| formula | symmetry | system | method | remark | result | experiment |
|---|---|---|---|---|---|---|
| VZrS2Se2 | P-3m1 | at 3 GPa | DFT-LDA | - | magnetic moment per atom 0.11 Bohr magnetons per atom | - |
| orthorhombic C3H3IO2 | Cmce | at a pressure of 1 GPa | r2SCAN+D3(BJ) | - | V/N 12.4 A^3/atom | C3H3IO2 (Cmce) at ambient pressure: volume = 13.97 Å³/atom (213 K, diffraction) |
| triclinic In2Ga2B4AsP7 | P1 | ordering with P1 symmetry, 26% of pairs unlike | GW (G0W0@HSE06) | doubtful: a label or description may not fit the structure that was computed | theoretical minimum direct band gap 1.013 eV | - |
| tetragonal WTiO4 | I41md | (001) plane strained biaxially by +0.8% | DFT (r2SCAN) | doubtful: the average over energy may be far from the value at the Fermi level itself, and can even change the other way | N(E) within ~0.4 eV of EF 0.503 states/eV per atom | - |
| orthorhombic SrHgF4 | Cmcm | - | DFT (r2SCAN) | - | V/N 18.3 A^3/atom | - |
| cubic UPt4Ag | F-43m | - | MS1 | - | V/N 16.9 A^3/atom | - |
| orthorhombic NaTlAu2I4 | I222 | - | DFT (r2SCAN) | - | theoretical E_gap 2.59 eV | - |
| monoclinic ZrMo2SnSe8 | P2/m | at a pressure of 2 GPa | v2-sregTM | - | N(E) within ~0.4 eV of EF 0.423 states/eV per atom | - |